DFT results

When TiBiO3 (space group P63/mmc) is calculated with r2SCAN meta-GGA, the DOS within ~0.2 eV of E_F is 0.534 states/eV per atom.
We ran r2SCAN meta-GGA on AgCoVNb5 (space group Pmm2) and found that its DOS within ~0.2 eV of E_F is 1.017 states/eV per atom.
We ran SevenNet-0 (machine-learned potential) on PtNiRu4Ta2 (space group P4/mmm) and found that its formation energy per atom is -0.29 eV/atom.
When Hg6PbCdSe8 (space group Pm) is calculated with DFT (PBEsol), the reflectance R at λ = 589 nm is 30.51 %, the n at 589 nm is 3.200, the extinction coefficient at 589 nm is 0.884, the n at 193 nm is 1.814 and the extinction coefficient at 193 nm is 1.930.
When Cu3FeMg2 (space group R-3m) is calculated with DFT (PBEsol) (remark: not the ground state), the magnetization M is 0.39 μB per atom.
When MgWN2 (space group P63/mmc) (+2% biaxial strain in the (0001) plane, other dimensions held) is calculated with DFT (PBEsol) (remark: doubtful: two programs disagree under PBEsol), the electron band mass is 0.44 m_0.
When vanadium monoselenide (space group Cmcm) is calculated with HSE06 hybrid DFT, the calculated band gap is 2.29 eV.
We ran r²SCAN+D3(BJ)-ATM on C18Br6 (space group Fdd2) (at 1.5 GPa) and found that its calculated band gap is 1.53 eV.
We ran HSE06 hybrid DFT on monoclinic ZrO2 (space group P21/c) (remark: doubtful) and found that its orientationally averaged effective hole mass (harmonic average) is 2.461 m_0.
When C16H22Se8 (space group P-1) is calculated with HSE06+D3(BJ), the calculated direct band gap is 1.312 eV.
We ran DFT (PBEsol) on Mg2K3F7 (space group I4/mmm) ((001) in-plane biaxial strain of -1%) and found that its orientationally averaged effective hole mass (harmonic average) is 3.359 m_0, its elastic strain energy is 1.518 meV per atom and its average in-plane stress (σ_xx + σ_yy)/2 (tensile > 0) is -1.354 GPa.
When SnZrBa2O6 (space group P4/mmm) is calculated with DFT (PBEsol), the elastic constant C33 is 308.4 GPa, the elastic constant C44 is 88.92 GPa, the Poisson's ratio (Voigt–Reuss–Hill average) is 0.245, the polycrystalline longitudinal elastic wave velocity v_l is 6.531 km s⁻¹, the v_t (polycrystal) is 3.794 km s⁻¹ and the Debye temperature Θ_D from the average sound velocity is 515.9 K.
When Ca3Hg2As4 (space group C2/m) is calculated with DFT (PBEsol), the mean atomic volume is 23.1 A^3/atom.
When AlGa2N2As (space group Imm2) is calculated with MACE-MPA-0 (machine-learned potential) (remark: doubtful: it relaxed to a cell whose proportions differ from the given one's by over 8%), the lowest q = 0 optical phonon frequency ν_opt (minus sign if imaginary) is 97.12 cm⁻¹.
When Ru3Ge4 (space group C2/m) is calculated with r2SCAN meta-GGA, the mean distance between the Ru site and its first-shell neighbors is 2.611 Å.
We ran DFT (PBEsol) on Sn2Cu (space group Fm-3m) and found that its G_H is 12.47 GPa, its Hill-averaged Young's modulus is 35.40 GPa, its elastic constant C11 is 116.1 GPa, its elastic constant C12 is 52.30 GPa, its elastic constant C44 is 5.84 GPa and its Poisson's ratio (Voigt–Reuss–Hill average) is 0.420.
When C18H16Cl2N4Pd (space group P-1) is calculated with rVV10, the mean atomic volume is 10.3 A^3/atom. In experiments on it, the volume is 10.46 Å³/atom (100 K, diffraction).
We ran GLLB-SC on bismuth diselenide (space group C2/m) ((001) in-plane biaxial strain of +1.5%) and found that its calculated direct band gap is 1.423 eV.
We ran DFT (PBEsol) on Ga2Co5Mn (space group I4/mmm) ((110) in-plane biaxial strain of -2%) and found that its out-of-plane strain ε_⊥ for the (110) orientation is 3.012 %.
When PdTiSi2 (space group P4/mmm) ((001) in-plane biaxial strain of +1%) is calculated with r2SCAN meta-GGA, the mean atomic volume is 14.2 A^3/atom.
When Ta2MgS4 (space group Pnnm) is calculated with PET-OMat-S (machine-learned potential), the formation energy per atom is -1.20 eV/atom.
We ran r2SCAN meta-GGA on Ga2Au2Pd3 (space group C2/m) (-3% uniaxial deformation along [001], cell otherwise fixed) and found that its average nearest-neighbor distance is 2.591 Å, its distance from palladium to the closest atom in its first coordination shell is 2.494 Å and its distance from palladium to the furthest atom in its first coordination sphere is 2.945 Å.
When Ti4Ru2NiAl9 (space group P4mm) is calculated with DFT-LDA (remark: doubtful: it includes the strain energy of another functional's geometry), the formation energy per atom is -0.44 eV/atom.
When In3Fe2 (space group P-3m1) is calculated with DFT (PBEsol), the formation energy per atom is 0.12 eV/atom.